DFT results

Crystal; Symmetry; Case; measured; Method; Remark; Result
NbAl2C2; R-3m; -; -; r2SCAN+SOC; -; ΔHf -0.26 eV/atom
CuHf2As3; P-4m2; -; -; DFT (PBEsol); -; atomic volume 17.5 Å³/atom
ordered Si0.5Ge0.125Sn0.375; Cmm2; +1.5% biaxial strain in the (001) plane; -; DFT (PBEsol); -; "density of states N(E) averaged over approximately EF ± 0.2 eV 0.036 states/eV per atom; elastic strain energy 3.706 meV per atom; mean in-plane stress σ∥ (positive = tensile) 1.544 GPa"
Ni2AuAg3; P4/mmm; -; -; optB88-vdW; -; calculated bandgap 0.00 eV
triclinic CaGe2O5; -; +2% biaxial strain in the (100) plane; -; HISS; -; calculated bandgap 5.56 eV
SrCa; R-3m; on the lattice of BaCa; -; r2SCAN meta-GGA; -; "phonon-induced electrical resistivity parallel to the basal plane at 300 K 11.29 uOhm cm; c-axis electron-phonon resistivity at 300 K 11.37 uOhm cm; total EPC strength λ 0.175; average distance an electron travels between collisions at 300 K 14.42 nm"
Mo2O3; R-3c; +1.5% uniaxial strain along [11-20]; -; r2SCAN+SOC; -; atomic volume 10.5 Å³/atom
GaAl2N3; P63mc; -0.5% biaxial strain in the (0001) plane; -; PET-OMat-S (machine-learned potential); -; "average lattice thermal conductivity at 300 K 145.5 W/m·K; 300 K lattice thermal conductivity (LTC) transverse to the c axis 169.8 W/m·K; c-axis κ_lat at 300 K 96.90 W/m·K; directionally averaged lattice thermal conductivity at 300 K without isotope scattering 153.0 W/m·K"
SnZn3Se3Te; R3m; -; -; DFT (PBEsol); -; ΔHf -0.43 eV/atom
Cd3HgSe2STe; Cm; -; -; HSE12; -; calculated bandgap 1.16 eV
CaTi2O5; C2; -; -; r2SCAN+rVV10; -; atomic volume 11.8 Å³/atom
NbRh; P2/m; -; -; optB86b-vdW; -; density of states N(E) averaged over approximately EF ± 0.2 eV 1.005 states/eV per atom
MgRu2Ge2; I4/mmm; -; -; DFT (PBEsol); without LO-TO splitting; highest phonon wavenumber at q = 0 (without LO–TO splitting) 293 cm⁻¹
MgC2; P42/mnm; -0.8% biaxial strain in the (110) plane; -; MACE-MPA-0 (machine-learned potential); -; "elastic strain energy 1.219 meV per atom; mean in-plane stress σ∥ (positive = tensile) -1.953 GPa"
Mn3Pt2; P4/mmm; -; -; WC; "not the ground state; doubtful"; "density of states N(E) averaged over approximately EF ± 0.2 eV 0.716 states/eV per atom; DOS spin polarization near EF 11.33 %; maximum atom-resolved spin moment 3.824 Bohr magnetons"
Sc6Ir3CuAg2; Immm; -; -; HSE06 hybrid DFT; -; calculated bandgap 0.00 eV
GeSe2O6; P21/c; -; band gap = 5.27 eV (powder, optical diffuse reflectance); PBEsol0; -; calculated bandgap 6.52 eV
In5Al3P8; Cm; -; -; DFT (PBEsol); -; atomic volume 23.4 Å³/atom
Hf3SnSe6Te2; P2/m; -; -; r2SCAN meta-GGA; doubtful: it includes the strain energy of another functional's geometry; ΔHf -1.14 eV/atom
YBiO3; R-3; at 2 GPa; YBiO3 (defective fluorite-type cubic, Fm-3m): smallest direct gap = 3.6 eV (film, spectroscopic ellipsometry and optical transmission); HSE06 hybrid DFT; -; calculated smallest direct gap 3.789 eV
LaScIn2O6; R-3; +0.8% uniaxial strain along [11-20]; -; DFT (PBEsol); -; "elastic strain energy 0.509 meV per atom; uniaxial stress (tension positive) 1.368 GPa"
Mn3ZnS2Te2; Pm; +3.6% shear strain between [001] and [010]; -; r2SCAN meta-GGA; -; "maximum atom-resolved spin moment 4.387 Bohr magnetons; elastic strain energy 1.257 meV per atom; shear stress τ 0.444 GPa"
InGa3AlAs2Sb3; Cm; at 4.5 GPa; -; HSE06 hybrid DFT; -; lowest zone-centre optic mode frequency (negative when imaginary) 38.61 cm⁻¹
ordered In0.75Ga0.25As; P-4m2; +1.5% biaxial strain in the (110) plane; -; DFT (PBEsol); -; lowest zone-centre optic mode frequency (negative when imaginary) 45.51 cm⁻¹